CaSn2As [P4/mmm] / MACE-MPA-0 (machine-learned potential) / B0: 45 GPa
ordered Ge₀.₇Si₀.₃ [R3m, #160] / Tersoff (force field) / elastic stiffness c44: 51.13 GPa / νH: 0.218 / hardness (Vickers, empirical estimate): 8.580 GPa / longitudinal wave velocity of the polycrystalline aggregate: 5.910 km/s / polycrystalline transverse sound velocity: 3.548 km/s / ΘD (elastic): 418.3 K
F₆ZnZr [R-3, #148], +0.8% uniaxial strain along [0001] / r²SCAN / energy relative to the unstrained structure: 0.549 meV/atom / applied uniaxial stress (σ > 0 for tension): 0.828 GPa
FeRh3Al2 [P4/mmm], -1.5% uniaxial strain along [100] / DFT-LDA / calculated band-gap energy: 0.00 eV
C₂HgO₆Sr [R-3, #148] / r²SCAN / softest optical mode frequency at q = 0 (negative if unstable): 14.34 cm-1
As₆Hf₄PbSn [I-42m, #121] / SevenNet-l3i5 (machine-learned potential) (remark: without LO-TO splitting) / top zone-centre optical mode: 218 cm-1
Y₃Zn [P4/mmm, #123] / GGA-PBEsol / DOS near EF (about ±0.4 eV): 1.235 states/eV per atom
W [Im-3m, #229] / EAM (force field) / cell volume per atom: 15.5 Å³ per atom; vs experimental value: volume 15.85 Å³/atom (298 K, diffraction)
ordered Mg₀.₅Cd₀.₅S [R3m, #160], -0.5% uniaxial strain along [0001] / WC / energy relative to the unstrained structure: 0.123 meV/atom / applied uniaxial stress (σ > 0 for tension): -0.326 GPa
GaSi₂Y₂ [P4/mbm, #127] / r²SCAN / phonon-limited in-plane resistivity ρab at 300 K: 32.46 μΩ·cm / phonon-limited electrical resistivity ρc at 300 K: 31.24 μΩ·cm / e-ph coupling constant: 0.412 / electron mean free path at 300 K: 6.636 nm
ordered CdPbS₀.₅Se₁.₅ [P3m1, #156] / GGA-PBEsol / formation enthalpy: -0.43 eV per atom
As₂Ge₂NbZr [P4mm, #99] / r²SCAN / cell volume per atom: 17.9 Å³ per atom